Computed values

* orthorhombic iron disulphide(100) surface, 4.4 Å slab: optB88-vdW (remark: doubtful: it includes the strain energy of another functional's geometry) surface energy 2.16 J/m^2
* Hf₅Fe₂Au (I4/mcm), neutral Vac_Hf defect (14-fold site), simulation box of 32 atoms: r²SCAN-L density of states within about 0.4 eV of the Fermi energy 0.865 states/eV per atom
* V₂W₅, film, in (001) orientation,, approx. thickness: 14 Å, orientation: {310} (parent cubic basis), substitution: Cr for outermost W: WC (remark: doubtful) work function φ 3.56 eV
* BaPdO₃(100) surface (C2/m), 9.7 Å slab: HISS+SOC IP 5.66 eV
* TiVWMn(110) surface (F4̄3m), 8.5 Å slab: PBEsol density of states within about 0.2 eV of the Fermi energy 1.263 states/eV per atom
* chalcopyrite CuGaTe2 (I-42d): r2SCAN a-axis lattice constant 6.031 Å, unit-cell parameter c 12.02 Å; vs measured: a = 6.013, c = 11.92 Å (chalcopyrite)
* TaMo₃S₇Te (P3m1), neutral Vac_Mo defect (site 3 of 3), relative to the pure elements, supercell of 36 atoms: rVV10 energy of formation 5.86 eV
* Zr₄NbCN₄ (R3m), neutral Vac_Zr defect (site 4 of 4), relative to the pure elements, supercell of 30 atoms: r²SCAN+D3(BJ) energy of formation 5.33 eV
* Ti₃TaGe₂Si₆ (C222), neutral Si_Ge defect, relative to the pure elements, supercell of 24 atoms: optB88-vdW (remark: doubtful: it includes the strain energy of another functional's geometry) energy of formation -0.28 eV
* Ba₂MgAl₇ (P4̄m2), neutral Vac_Al defect (site 1 of 5), relative to the pure elements, supercell of 30 atoms: PBEsol energy of formation 2.14 eV
* Ca₃Al₃Si₂NbO₁₄ (P321), Pb_Al defect, substitution level 1/6: GW (G₀W₀@r²SCAN) calculated ε(lowest unoccupied) − ε(highest occupied) 1.966 eV
* Hf₂TiZrO₈ (I4̄), neutral Hf_Zr defect, relative to the pure elements, supercell of 48 atoms: PBEsol energy of formation -0.08 eV
* tantalum phosphide (I4₁md), Nb_Ta defect, x_Nb = 5.56%: B3PW91 (remark: doubtful) calculated largest gap near EF 0.399 eV, calculated ε(lowest unoccupied) − ε(highest occupied) 0.399 eV; vs measured: undoped TaP (I41md): band gap 0 eV (metallic, no gap)
* LiCaAs, film, in (001) orientation,, ~8 Å thick, outermost Ca replaced by Cd: HSE06 IP 4.24 eV
* wakefieldite (yttrium orthovanadate): PBEsol a-axis lattice constant 7.111 Å, unit-cell parameter c 6.242 Å; vs measured: a = 7.12, c = 6.29 Å (zircon)
* Hf₂Ni₄ZnAl (P3̄m1), Pb_Al defect, substitution level 1/4: HISS density of states within about 0.4 eV of the Fermi energy 0.432 states/eV per atom
* La₅Ag (P4/mmm), Zn_Ag defect, substitution level 1/4: PBEsol density of states within about 0.4 eV of the Fermi energy 1.356 states/eV per atom
* Cd₃Zn₂SeTe₄(112̄0) surface (R3m), 8.8 Å slab: HSE06 mean distance to the closest neighbouring atom 2.640 Å, z_max − z_min of the slab's atomic positions 7.483 Å, min. internuclear distance 2.595 Å
* BaScP₂O₈ (P3̄m1), Se_P defect, substitution level 1/6: r²SCAN+SOC (remark: doubtful: it includes the strain energy of another functional's geometry) substitution energy E_sub 4.80 eV
* Ca₅Ag₄Zn, film, in (101) orientation,, approx. thickness: 7 Å, orientation: {510} (parent cubic basis), substitution: Li for outermost Ag: rev-vdW-DF2 work function φ 2.88 eV
* Ti2ZrMoSe8 (C2/m), sheet, 2 layers: r2SCAN density of states within about 0.2 eV of the Fermi energy 0.272 states/eV per atom, spin polarization around the Fermi energy 72.91 %, largest atomic spin magnetic moment 1.601 Bohr magnetons
* Ga₂Al₃O₈ (C2/m), S_O defect (site 1 of 3), substitution level 1/16: r2SCAN substitution energy E_sub 4.67 eV
* CoNi₅(101) surface (P4/mmm), 11.9 Å slab: r2SCAN surface energy 2.49 J/m^2
* MgSc₂Co (P4/mmm): PBEsol lowest zone-center optical phonon frequency (negative if imaginary) 129.9 1/cm
* Ge2PtSe2Te2 (C2/m): rVV10 formation energy per atom -0.23 eV/atom
* La2Pt4GaAl3 (P-4m2), neutral Al vacancy (5-fold site), 40-atom cell: HSE06 density of states within about 0.4 eV of the Fermi energy 0.549 states/eV per atom
* Sc₃Zn₄Al₂(010) surface (C2/m), 8.6 Å slab: r2SCAN density of states within about 0.2 eV of the Fermi energy 0.825 states/eV per atom
* Ca₄BiTe₂Br(100) surface (I4/mmm), 6.3 Å slab: rev-vdW-DF2 IP 4.62 eV
* ScZrRuFe (F-43m), (110) surface, 4.5 Å film: PBEsol+SOC surface energy 2.02 J/m^2
* Rh₂Ni₃(001) surface (Immm), 6.4 Å slab: HSE06 work function φ 4.30 eV
* LiSrBO₃ (P2₁/c), La_Sr defect, substitution level 1/4: mBJ net spin magnetization integrated over the cell 1 Bohr magnetons, largest atomic spin magnetic moment 0.150 Bohr magnetons
* HfZr₃CN₃ (Pm3̄m), neutral Vac_N defect, simulation box of 32 atoms: r2SCAN mean outward relaxation of the nearest neighbours around the defect 0.062 Å, largest displacement magnitude among host-lattice atoms 0.097 Å